Simulation summary

CuGeAsS in R3m was studied in r2SCAN meta-GGA, where its E_form equals -0.28 eV atom⁻¹. Pt6AuAs in Fm-3m was studied in HISS, where its incompressibility equals 239 GPa. Within HSE06 hybrid DFT, CsPbCO3F in P-6m2 ((0001) plane strained biaxially by +1.5%) is found to have a theoretical bandgap energy of 4.83 eV. In the lab, unstrained CsPbCO3F (P-6m2) shows an optical gap of 4.15 eV (at an unstated temperature, by UV-visible diffuse reflectance). LuN in F-43m was studied in r2SCAN meta-GGA, where its average lattice thermal conductivity at 300 K equals 85.61 W/m-K and its isotropic average of the lattice thermal conductivity tensor at 300 K in the absence of isotopic disorder equals 85.69 W/m-K. Within DFT (PBEsol), In3Ga2Al2P7 in I-4m2 (remark: doubtful) is found to have a mean electronic dielectric constant ε_∞ of 10.19 and a zero-frequency electronic refractive index (directional average) of 3.192. ScGa2AlN4 in Pmm2 was studied in r2SCAN meta-GGA, where its cell volume per atom equals 11.8 Å³/atom. K2ZnGeO4 in I-4 was studied in DFT (PBEsol), where its incompressibility equals 61 GPa. HfSnS3Te in P3m1 was studied in SCAN+rVV10, where its E_form equals -0.98 eV atom⁻¹. In2GaAlP4 in Pm (-1% [010] uniaxial strain) was studied in PET-OMAD-S (machine-learned potential), where its E_strained − E_unstrained equals 0.671 meV per atom and its σ (uniaxial, tension positive) equals -0.935 GPa. ordered CdSe0.75Te0.25 in R3m was studied in r²SCAN+SOC, where its E_form equals -0.70 eV atom⁻¹. HfSi in P6_3/mmc was studied in r²SCAN+rVV10 (remark: doubtful: it includes the strain energy of another functional's geometry), where its ΔE (vs. Pnma phase) equals 692.8 meV per atom. Within r2SCAN meta-GGA, Ta3Mo2Co in P4/mmm is found to have a ρ_calc of 13.88 g cm⁻³, an average nearest-neighbor distance ⟨d_NN⟩ of 2.727 Å, a lattice constant a of 3.185 Å, a lattice parameter c of 9.364 Å and a d_avg (Ta site to first-shell neighbours) of 2.878 Å. Within HSE06 hybrid DFT, VGe2 in P6222 (on the lattice of TiGe2) (remark: doubtful) is found to have a DOS spin polarization near E_F of -99.82 % and a largest single-site spin moment (m_max) of 1.253 μB. Within PET-MAD-S 1.6 (machine-learned potential), MoPt2-type VPt2 in Immm ((001) plane strained biaxially by +1%) is found to have an E_strained − E_unstrained of 3.183 meV per atom and a mean biaxial stress (tension positive) of 3.529 GPa. Within HSE06 hybrid DFT, TaMo3Ru4Au4 in Imm2 is found to have a theoretical bandgap energy of 0.00 eV. ZrAl3 in Pm-3m (external pressure of 12 GPa) was studied in HSE06 hybrid DFT, where its lowest zone-center optical phonon frequency (negative if imaginary) equals 252.1 1/cm.